First-principles data

Within r²SCAN, trigonal CoAuCu3In (No. 156) (on the lattice of PdAuCu3In) is found to have a total magnetic moment per atom of 0.32 Bohr magnetons per atom.
tetragonal K2NiCl5 (No. 107) (on the lattice of Rb2NiCl5) was studied in mTASK, where its total magnetic moment per atom equals 0.12 Bohr magnetons per atom.
Within r²SCAN, cubic ordered Zr0.5Ti0.5Co (No. 225) (-2.4% biaxial strain in the (111) plane) is found to have a total magnetic moment per atom of 0.48 Bohr magnetons per atom.
Within SOGGA11, tetragonal MnPt7 (No. 139) (+2.25% uniaxial strain along [001]) is found to have a total magnetic moment per atom of 0.00 Bohr magnetons per atom.
Within r²SCAN+rVV10, tetragonal ZrFeNi6 (No. 123) is found to have a total magnetic moment per atom of 0.64 Bohr magnetons per atom.
tetragonal UCoP2 (No. 139) was studied in HSE06, where its total magnetic moment per atom equals 0.65 Bohr magnetons per atom.
tetragonal CrAu2Ni (No. 119) (-3.6% uniaxial strain along [110], other dimensions held) was studied in r²SCAN, where its total magnetic moment per atom equals 0.00 Bohr magnetons per atom.
rhombohedral Ti2MnCoSb2 (No. 160) was studied in LDA, where its total magnetic moment per atom equals 0.33 Bohr magnetons per atom.
Within optB88-vdW+U, hexagonal Mg2LaSmCu4 (No. 187) (-0.5% uniaxial strain along [0001]) is found to have a total magnetic moment per atom of 0.76 Bohr magnetons per atom.
Within HSE03, tetragonal Mn2SnAl (No. 123) is found to have a total magnetic moment per atom of 1.71 Bohr magnetons per atom.
cubic Zr2MnS4 (No. 227) (spins ferromagnetic) was studied in SCAN+rVV10, where its total magnetic moment per atom equals 0.58 Bohr magnetons per atom.
cubic NiFe (No. 221) was studied in LDA, where its total magnetic moment per atom equals 1.65 Bohr magnetons per atom. Experimentally, Fe0.5Ni0.5 (alloy, Fm-3m) has a saturation moment per atom of 1.69 μB (experimental value quoted from Swartzendruber et al.).
cubic CoBiO3 (No. 221) was studied in r²SCAN+SOC, where its total magnetic moment per atom equals 0.00 Bohr magnetons per atom.
Within PBEsol, cubic Pb2ErSbO6 (No. 225) is found to have a total magnetic moment per atom of 0.30 Bohr magnetons per atom.
Within TM, tetragonal MnCo2Ni9 (No. 123) is found to have a total magnetic moment per atom of 1.08 Bohr magnetons per atom.
Within PBEsol, tetragonal Nd2MnReGa2 (No. 115) is found to have a total magnetic moment per atom of 1.55 Bohr magnetons per atom.
trigonal MnSe2 (No. 164) (spins up-up-down) was studied in rev-vdW-DF2, where its total magnetic moment per atom equals 0.31 Bohr magnetons per atom. Experiment gives MnSe2 (P-3m1) a saturation moment per atom of 1.3 μB (monolayer, film, approximate, MBE-grown on GaSe-seeded GaAs).
tetragonal CuMoFe2Pt4 (No. 123) (+1.5% biaxial strain in the (001) plane) was studied in HSE06, where its total magnetic moment per atom equals 0.95 Bohr magnetons per atom.
Ru2Co2Ni3 (Cmmm) was studied in PBEsol, where its total magnetic moment per atom equals 0.67 Bohr magnetons per atom.
rhombohedral YFe2NiGa4 (No. 166) was studied in r²SCAN+rVV10, where its total magnetic moment per atom equals 0.62 Bohr magnetons per atom.
tetragonal Fe2PtNiN (No. 123) (at 10 GPa) was studied in M06-SX, where its total magnetic moment per atom equals 1.39 Bohr magnetons per atom.
CuF2 (Cmce) (on the lattice of AuF2) was studied in r²SCAN+D3(BJ), where its total magnetic moment per atom equals 0.33 Bohr magnetons per atom.
Co2Pt3Cu2 (R3m) was studied in rMS-RPBEl, where its total magnetic moment per atom equals 0.61 Bohr magnetons per atom.
rhombohedral MnAgCu2 (No. 166) (at 5 GPa) was studied in r²SCAN, where its total magnetic moment per atom equals 0.00 Bohr magnetons per atom.